DFT results

[GGA-PBEsol] orthorhombic Na4 O8 S1 Se1 (space group F222), [100] axis strained uniaxially by -3.6%: calculated smallest direct gap = 3.902 eV
[GGA-PBEsol] cubic dimagnesium stannide, at 2 GPa: volume = 24.6 Å³/atom; vs experimental value: Mg2Sn (Fm-3m) at ambient pressure: volume = 25.73 Å³/atom (diffraction)
[PBE+rVV10L] rhombohedral Li2 O8 Pd3 Se1 (space group R-3m): calculated band gap = 0.00 eV
[PET-MAD-S 1.6 (machine-learned potential)] In2GaAl3Sb6 (space group Cm): bulk modulus = 48 GPa
[GGA-PBE] rhombohedral S3 Sb1 Tl3 (space group R3m): lowest optical phonon at the zone centre (negative if imaginary) = 27.89 cm⁻¹, mean electronic relative permittivity = 8.707, long-wavelength refractive index (mean over directions) = 2.951
[PBE+D3(BJ)] tetragonal bismuthyl chloride (remark: without LO-TO splitting): highest zone-center phonon frequency = 467 cm-1
[PBE+U] orthorhombic Mn1 Na1 O3 Tl1 (space group Fddd): volume = 12.9 Å³/atom
[GGA-PBE] trigonal Al2 As1 Bi1 (space group P3m1): lowest optical phonon at the zone centre (negative if imaginary) = 44.20 cm⁻¹
[GGA-PBEsol] HfNiPb (space group F-43m): elastic Debye temperature = 295.8 K
[GGA-PBE] orthorhombic C10 Co2 Rh12 Sr5 (space group Fmmm): lattice constant a = 5.467 Å, lattice constant b = 9.582 Å, lattice constant c = 29.12 Å
[PBE+D3(BJ)] monoclinic Mo1 S2 Se2 W1 (space group Pm), +1% (001) biaxial strain: hole mass (harmonic mean over directions) = 0.751 m_e, energy relative to the unstrained cell = 2.932 meV/atom, mean in-plane stress, positive in tension = 2.479 GPa
[GGA-PBEsol] Hf1 S2 Se2 Ti1, isolated sheet, +0.5% equibiaxial in-plane strain (remark: doubtful): density of states within about 0.2 eV of the Fermi level = 0.115 states/eV per atom
[r²SCAN] orthorhombic Al1 As2 In2 P1 (space group Imm2), applied [010]–[001] shear of +3%: mean distance to the nearest neighbour = 2.480 Å, shortest distance from As to its first shell of neighbours = 2.436 Å, longest distance from As to its first shell of neighbours = 2.651 Å
[r2SCAN+rVV10] orthorhombic Ge2 O6 Si1 Zr1 (space group Amm2) (remark: doubtful: it includes the strain energy of another functional's geometry): formation energy = -2.37 eV/atom
[PBE+D3(BJ)] orthorhombic ordered W0.25Mo0.75S2 (space group Pmm2), applied [100]–[010] shear of +1.8%: lowest optical phonon at the zone centre (negative if imaginary) = 32.78 cm⁻¹, mean electronic relative permittivity = 12.47, long-wavelength refractive index (mean over directions) = 3.531
[GGA-PBE] Sn2GeSi (space group P3m1), -0.75% biaxial strain in the (0001) plane: lattice constant a = 4.295 Å, lattice constant c = 7.144 Å, density = 4.920 g/cm³, mean distance to the nearest neighbour = 2.637 Å, shortest distance from Sn to its first shell of neighbours = 2.629 Å, longest distance from Sn to its first shell of neighbours = 2.689 Å
[r²SCAN] triclinic C1 Si7 Sn2 (space group P1), -1.2% (001) biaxial strain: energy relative to the unstrained cell = 3.439 meV/atom, mean in-plane stress, positive in tension = -2.222 GPa
[HSE06@PBE] hexagonal As2 P1 Y1 Zn3 (space group P-6m2): calculated smallest direct gap = 1.583 eV
[MS2] orthorhombic La1 N1 O2 Zr1 (space group Pmma) (remark: doubtful: it includes the strain energy of another functional's geometry): formation energy = -2.81 eV/atom
[vdW-DF-C09] WVSe4, sheet: net magnetic moment = 0.12 μB/atom
[DFT-LDA] rhombohedral Mg1 Pb1 S5 Zn3 (space group R3m), fixed MgCdZn3S5 cell: hole mass (harmonic mean over directions) = 1.019 m_e
[r²SCAN] tetragonal S2 Te1 Zn3 (space group I-4m2): calculated band gap = 1.67 eV
[r²SCAN] orthorhombic Co3 Li4 O12 V3 (space group F222): largest spin moment on one atom = 2.530 μB
[GGA-PBEsol] cubic Cd1 Li3 (space group Fm-3m), fixed Li3Pt cell (remark: without LO-TO splitting): highest zone-center phonon frequency = 456 cm-1
[r²SCAN] trigonal Re1 S2 Se2 Ti1 (space group P3m1) (remark: doubtful: it includes the strain energy of another functional's geometry): formation energy = -0.73 eV/atom
[LDA (VWN)] cubic Al1 Co4 Mo1 (space group F-43m): density of states within about 0.2 eV of the Fermi level = 1.394 states/eV per atom, largest spin moment on one atom = 0.000 μB
[GGA-PBEsol] orthorhombic ordered Si0.5Sn0.5 (space group Imm2), [100] axis strained uniaxially by +1%: volume = 27.0 Å³/atom
[GGA-PBE] Ca3Co13B2 (space group P6/mmm): lattice constant a = 5.069 Å, lattice constant c = 10.55 Å
[GGA-PBEsol] rhombohedral ordered CdS0.8Se0.2 (space group R3m): volume = 25.5 Å³/atom
[GGA-PBE] L12 TaCo3 (space group Pm-3m), -1.5% biaxial strain in the (111) plane: density of states within about 0.2 eV of the Fermi level = 0.866 states/eV per atom, mean Fermi velocity = 2.736 10⁵ m/s
[MACE-MPA-0 (machine-learned potential)] trigonal Co1 Cr1 Ta1 (space group P3m1): volume = 13.6 Å³/atom
[PET-OMAD-S (machine-learned potential)] monoclinic Al1 As3 In2 (space group Cc), -1% (010) biaxial strain: volume = 26.0 Å³/atom